Calculated properties

Compound & Space group & Case & observed & Method & Remark & Result \\
\hline
monoclinic Sn$_2$Si$_3$C$_4$Ge & Cm & neutral Ge-on-Si antisite (site 2 of 3), 30-atom cell & - & PBE & - & average outward relaxation of the first-neighbor shell around the defect 0.097 Å; maximum displacement of a host atom from its unrelaxed position 0.282 Å \\
Cs2AgBiIBr5 & I4mm & - & - & PBEsol & - & m$_e$* 0.26 m0 \\
alpha-Al$_{11}$La$_3$ & - & - & a = 4.431 Å (diffraction, on the paper's own axes) & r²SCAN & - & unit-cell edge length a 4.430 Å; lattice parameter b 10.07 Å; lattice parameter c 13.14 Å \\
thortveitite-type magnesium pyroarsenate & - & (110) surface, 5.1 Å film & - & revTPSS & doubtful: it includes the strain energy of another functional's geometry & E$_{surf}$ 0.58 J/m^2 \\
rhombohedral Pt$_2$Zr$_2$GeSi & R3m & Au incorporated on the Pt sublattice (next to 1 Ge, 3 Si and 4 Zr), 1 in 8 & - & PBE & - & computed largest spacing between adjacent energy levels near the Fermi level 1.148 eV; computed energy separation between the highest filled and lowest empty states 0.000 eV \\
trigonal GaIn$_2$Sb$_3$ & P3m1 & Pb incorporated on the In sublattice (site 1 of 2), 1 in 8 & - & r²SCAN & - & N(E) within ~0.4 eV of E$_F$ 0.120 states/eV per atom \\
zinc-blende CdS & F-43m & (110) surface, 4.1 Å film & CdS (P63mc): electron affinity 4.6 eV & PBE & - & E$_{vac}$ − E$_{CBM}$ 3.94 eV \\
TiNbCN & P3m1 & (11-20) surface, 4.4 Å film & - & vdW-DF-cx & - & N(E) within ~0.2 eV of E$_F$ 0.765 states/eV per atom \\